In4AsPSb2 (I-4), +2% uniaxial strain along [001]; DFT-LDA; volume 30 Å³/atom
rhombohedral HgMg4S2Se3 (R3m), sheared by +2.4% between the [11-20] and [0001] axes; PET-MAD-S 1.6+D3(BJ) (machine-learned potential); energy relative to the unstrained cell 0.838 meV/atom; shear stress 0.415 GPa
monoclinic GaIn2AsPSb (Cm), sheared by +3.38% between the [100] and [010] axes; GGA-PBEsol; lowest optical phonon at the zone centre (negative if imaginary) 45.51 cm⁻¹
trigonal Ga3InPSb3 (P3m1); r²SCAN; energy of formation -0.2 eV/atom
SnPt2S4Se2 (P3m1), -3% uniaxial strain along [1-100]; r2SCAN+D3(BJ); lattice constant a 3.564 Å; lattice constant c 16.72 Å; density 7.050 g/cm³; mean distance to the nearest neighbour 2.457 Å; shortest distance from Se to its first shell of neighbours 2.466 Å; longest distance from Se to its first shell of neighbours 2.657 Å
tetragonal Bi2OS2 (P4/nmm); HSE06+D3; computed band gap 1.2 eV; vs experimental value: band gap 0.99 eV (tetragonal layered, CeOBiS2 type, powder, diffuse reflectance)
orthorhombic Be3MgS2Te2 (Amm2); PET-OMAD-S (machine-learned potential); shear modulus (Hill average) 32.25 GPa; Young's modulus (Hill average) 81.90 GPa; Poisson's ratio (Hill average) 0.270; longitudinal speed of sound in a polycrystal 5.159 km/s; transverse speed of sound in a polycrystal 2.897 km/s; elastic Debye temperature 353.5 K
SrMg2AsSb (P3m1), on the lattice of CaMg2AsSb; GW (G₀W₀@HSE06); computed smallest direct gap 2.311 eV
rhombohedral gold lithium fluoride (AuLiF6) (R-3); GGA-PBEsol; energy of formation -1.5 eV/atom
In3Al2SbAs4 (R3m); PET-MAD-S 1.6 (machine-learned potential); volume 27 Å³/atom
orthorhombic Sc4Sb3Se (Cmmm); GGA-PBEsol; bulk modulus 75 GPa
Au4In7Sn (P-43m); HSE; volume 24 Å³/atom
hexagonal BaBr2 (P-62m), +3% uniaxial strain along [1-100], other dimensions held; GW (G₀W₀@r2SCAN); computed smallest direct gap 6.056 eV
cubic strontium gallium oxide (Sr3GaO) (Pm-3m); HSE; energy of formation -1.3 eV/atom
MoVSe2Te2 (P3m1); HSE03; largest spin moment on one atom 1.319 μB
cinnabar CdTe; HSE; computed smallest direct gap 1.042 eV; vs experimental value: CdTe (F-43m): band gap 1.45 eV (bulk)
PdTe2 (P-3m1), +2% uniaxial strain along [11-20]; SevenNet-l3i5 (machine-learned potential); volume 25 Å³/atom; vs experimental value: unstrained PdTe2 (P-3m1): volume 23.90 Å³/atom (113 K, diffraction)
tetragonal silver titanium arsenide (AgTi2As3) (P-4m2); r²SCAN; density of states within about 0.2 eV of the Fermi level 0.463 states/eV per atom
CdSnTe2 (R-3m); GGA-PBEsol; energy of formation -0.3 eV/atom
orthorhombic Mo-Pd compound MoPd2 (Immm), same cell size and shape as TiPd2; HSE; computed band gap 0.0 eV
Ti3CoIr2Al6 (Cmmm), at 20 GPa; GGA-PBEsol (remark: without LO-TO splitting); top optical phonon 429 cm-1
rhombohedral Hg3Mg2Se3Te2 (R3m), -3% (0001) biaxial strain; B3PW91; computed smallest direct gap 0.327 eV
trigonal Ni-Ag-In compound NiAg3In2 (P-3m1); PET-OMat-S (machine-learned potential); elastic constant C44 19.16 GPa; Poisson's ratio (Hill average) 0.419; longitudinal speed of sound in a polycrystal 3.409 km/s; transverse speed of sound in a polycrystal 1.276 km/s; elastic Debye temperature 164.9 K
monoclinic niobium selenide (Nb2Se3) (P2_1/m), same cell size and shape as Sb2Se3; GGA-PBEsol; density of states within about 0.2 eV of the Fermi level 0.723 states/eV per atom